DFT results

compound & space group & system & functional & remark & largest spin moment on one atom [μB] & experiment \\
\hline
(10$\bar{1}$0)-oriented F$_{6}$NiSn$_{2}$ surface & P$\bar{3}$, no. 147 & 15.2 Å film & PBEsol+U & - & 1.800 & - \\
LaCrOSe2 & C2/m & - & HSE12s & - & 3.132 & - \\
FeNaO$_{8}$Se$_{2}$ & C2/m, no. 12 & - & r2SCAN+rVV10 & - & 4.069 & - \\
monoclinic CoO$_{6}$Pb$_{2}$Te & C2/m, no. 12 & - & r2SCAN+rVV10 & - & 2.629 & CoO6Pb2Te (monoclinic ordered double perovskite, P21/c): ordered moment = 2.43 μB (for Co, 5 K, neutron powder diffraction) \\
Bi$_{2}$Cl$_{2}$MgMnS$_{4}$ & C2/m, no. 12 & - & PBEsol & not the ground state & 4.195 & - \\
Ge$_{2}$O$_{8}$ScTa & I$\bar{4}$m2, no. 119 & neutral hydrogen interstitial ($\mathrm{H_{i}}$), 24-atom cell & PBEsol+SOC & doubtful: differences from other cells or methods may come from unequal k-meshes, smearings or other settings & 0.535 & - \\
AsMnMo & - & (110) thin film, about 8 Å thick (on the ordered crystal's own axes) & PBEsol & - & 1.186 & - \\
CuSiO3 & Pmma & - & r2SCAN+rVV10 & not the ground state & 0.696 & - \\
BaMnAs2O8 & C2/m & (100) surface, 12.1 Å film & HSE06 & not the ground state & 2.933 & - \\
(100)-oriented Cu$_{2}$NiO$_{3}$ surface & Pmmn, no. 59 & 3.9 Å film & r2SCAN & not the ground state & 1.667 & - \\
MnSbTe & P3m1 & sheet, 3 layers & HISS & - & 4.044 & - \\
Ge3Si & P3m1 & P substituting for Si (site 1 of 4), 1 in 12 & HSE06 & - & 0.044 & - \\
Cu$_{2}$MgO$_{8}$V$_{2}$ & C2/m, no. 12 & - & HISS & not the ground state & 0.760 & - \\
Fe2SnF6 & C2/m & - & r2SCAN & - & 3.627 & - \\
PuBr3 & Cmcm & - & optPBE-vdW & - & 5.051 & - \\
C$_{8}$Mg$_{15}$Pd & F$\bar{4}$3m, no. 216 & - & HSE06 & doubtful: the k-mesh, or the interpolation on it, may be too coarse & 0.432 & - \\